Computed values

According to PET-OMAD-S (machine-learned potential), In4As3N in P-43m, No. 215 has a V/N of 24.6 A^3/atom.
As measured, ScAg (Pm-3m) has a volume of 19.86 Å³/atom (diffraction). At the PBE level, B2 ScAg in Pm-3m shows a V/N of 20.3 A^3/atom.
According to PET-OMAD-S (machine-learned potential), GaAlSb2 in P-4m2 has a V/N of 28.8 A^3/atom.
Experimentally, Zr2Ni (I4/mcm) has a volume of 18.32 Å³/atom (diffraction). According to r²SCAN, Zr2Ni intermetallic in I4/mcm, No. 140 has a V/N of 18.3 A^3/atom.
Experimentally, AlN (P63mc) at ambient pressure has a volume of 10.43 Å³/atom (diffraction). According to MEAM (force field), wurtzite AlN in P63mc (at 6 GPa) has a V/N of 10.2 A^3/atom.
According to PBEsol, Sr2SO in P4/mmm, No. 123 has a V/N of 22.3 A^3/atom.
At the PBE level, CuAl3 intermetallic in Cmmm, No. 65 shows a V/N of 15.1 A^3/atom.
Experimentally, GeS2 (I-42d) has a volume of 22.88 Å³/atom (diffraction). According to PBEsol, GeS2-II has a V/N of 23.3 A^3/atom.
At the r²SCAN level, ScAl2N3 in I-4m2 shows a V/N of 11.7 A^3/atom.
In the lab, CdSe (P63mc) at ambient pressure shows a volume of 28.05 Å³/atom (diffraction). At the PBEsol level, zinc blende CdSe in F-43m, No. 216 (at 4 GPa) shows a V/N of 26.3 A^3/atom.
At the PET-OMAD-S (machine-learned potential) level, MgTiS3 in R-3 shows a V/N of 18.7 A^3/atom.
When Li (Im-3m) at ambient pressure is measured, the volume is 21.63 Å³/atom (293 K, diffraction). At the PET-MAD-S 1.6 (machine-learned potential) level, bcc Li (at 1 GPa) shows a V/N of 19.9 A^3/atom.
According to AM05, NaZnAs in F-43m has a V/N of 20.3 A^3/atom.
Experimentally, Sc (P63/mmc) has a volume of 24.81 Å³/atom (diffraction). At the PBE level, alpha-Sc shows a V/N of 24.6 A^3/atom.
According to PBEsol, WNbCN in P3m1, No. 156 has a V/N of 10.5 A^3/atom.
Experiment gives LiIn (Fd-3m) a volume of 19.53 Å³/atom (diffraction). At the PBEsol level, LiIn intermetallic in Pm-3m, No. 221 shows a V/N of 18.7 A^3/atom.